DFT (PBEsol) gives FePSe (space group Pmn21, #31) a longitudinal speed of sound in a polycrystal of 6.903 km/s, a transverse speed of sound in a polycrystal of 4.221 km/s and an elastic Debye temperature of 572.0 K.
r2SCAN meta-GGA predicts that Mo2WTaP4 (space group Pmm2, #25) has a lattice constant a of 3.251 Å, a lattice constant b of 6.439 Å, a lattice constant c of 5.641 Å, a density of 9.570 g/cm³ and a mean distance to the nearest neighbour of 2.463 Å.
RPA@PBEsol gives NiFeP (space group P4/nmm, #129) (remark: doubtful: it includes the strain energy of another functional's geometry) an energy of formation of -0.32 eV/atom.
r2SCAN meta-GGA predicts that SnNiAu (space group P4/nmm, #129) has a volume of 17.3 Å³/atom.
rSCAN gives scheelite-type CaMoO4 (space group I41/a) a computed band gap of 3.78 eV. Experiment gives CaMoO4 (I41/a) a band gap of 4.5 eV (tetragonal scheelite, single crystal, optical absorption).
HISS gives InSnSb2 (space group Cmmm) (on the lattice of AuSnSb2) a computed band gap of 0.00 eV.
LAK gives Bi2ScO4Br (space group P4/mmm, #123) (remark: doubtful: it includes the strain energy of another functional's geometry) an energy of formation of -2.14 eV/atom.
DFT (PBEsol) gives ordered Sc0.5Al0.5N (space group R3m, #160) (uniaxially strained by +3% along [0001]) an energy relative to the unstrained cell of 9.678 meV/atom and a uniaxial stress, positive in tension of 8.559 GPa.
r2SCAN meta-GGA predicts that InRhMn2 (space group F-43m, #216) (remark: not the ground state) has a volume of 15.9 Å³/atom.
LAK gives GeP (space group R-3m, #166) (remark: doubtful: so small a gap may close between the k-points) a computed band gap of 0.09 eV. In the lab, GeP (C2/m) shows a band gap of 0.9 eV.
r2SCAN meta-GGA gives Hf3SeS (space group Cmcm, #63) a density of 10.35 g/cm³, a mean distance to the nearest neighbour of 2.649 Å, a lattice constant a of 4.951 Å, a lattice constant b of 16.91 Å, a lattice constant c of 4.956 Å and a mean distance from the Hf site to its first shell of neighbours of 2.864 Å.
DFT (PBEsol) predicts that Ru4VSc3 (space group P4/mmm, #123) has a volume of 15.1 Å³/atom.
r2SCAN meta-GGA gives WCoPt (space group Imm2) (+2% uniaxial strain along [010], other dimensions held) (remark: without LO-TO splitting) a top optical phonon of 224 cm-1.
MACE-MPA-0 (machine-learned potential) gives Ga2BNP2 (space group Cm, #8) a bulk modulus of 81 GPa.
DFT-LDA gives Ba2Zn2SiIn (space group P-6m2, #187) a density of states within about 0.2 eV of the Fermi level of 0.559 states/eV per atom.
optB88-vdW gives VSnS3Se (space group P3m1, #156) a density of states within about 0.2 eV of the Fermi level of 0.533 states/eV per atom, a spin polarisation near the Fermi level of -44.48 % and a largest spin moment on one atom of 0.672 μB.